DFT results

Compound  Symmetry  Case  Method  Remark  Result  expt.
Al1 Mn1 Si1  I4/mmm  constrained to the MnGaSi lattice  HSE12s  -  electronic density of states near the Fermi level (within about 0.2 eV) 0.192 states/eV per atom  -
Al1 Ga2 N1 P2  I-4m2  -3% [001] uniaxial strain  DFT (r2SCAN)  -  mean atomic volume 16.9 Å3/atom  -
PbSiO4  C2221  -  DFT (LDA)  doubtful: it relaxed to a cell whose proportions differ from the given one's by over 8%  mean atomic volume 13.6 Å3/atom  -
tausonite (strontium titanium oxide)  -  -  SCAN+rVV10  -  mean atomic volume 11.9 Å3/atom  volume = 11.91 Å³/atom (diffraction)
calcium hafnium oxide (CaHfO3)  R-3c  -  DFT (r2SCAN)  -  energy per atom referenced to the Imma structure 6.27 meV per atom  -
Br4 Cs3 Fr1  Cmmm  -  DFT (r2SCAN)  -  largest Fr–ligand distance in the first coordination shell 3.709 Å  -
Cd2 Hg1 Mg1 S1 Se3  Pm  -  hybrid DFT (HSE06)  -  maximum phonon frequency at Γ (simulation cell) 310.3 1/cm; mixing enthalpy with respect to Amm2 Cd3HgSSe3 and Amm2 Mg3HgSSe3 0.904 meV per atom  -
As3 Ga1 In4 P2  I-4m2  -  DFT-PBEsol  doubtful: the gap is so narrow that the bands may be crossed or inverted  computed band-gap energy 0.02 eV  -
Pt3Cu2  R-3m  at 8 GPa  PET-OMat-S (machine-learned potential)  without LO-TO splitting  highest optical phonon frequency at Γ 256 1/cm  -
Al4 In1 N2 P3  R3m  -  PET-OMAD-S (machine-learned potential)  -  G_VRH 41.41 GPa; VRH-averaged elastic modulus E 108.9 GPa; elastic stiffness c11 142.8 GPa; elastic stiffness c12 64.77 GPa; elastic stiffness c13 64.52 GPa; elastic stiffness c33 228.6 GPa  -
Ag2 Eu1 Ga1 Ge1  I4mm  -  hybrid DFT (HSE06)  -  bulk modulus B0 62 GPa  -
Co1 Rh1 Ta1  P63/mmc  -  WC  doubtful: it includes the strain energy of another functional's geometry  ΔHf -0.39 eV atom⁻¹  -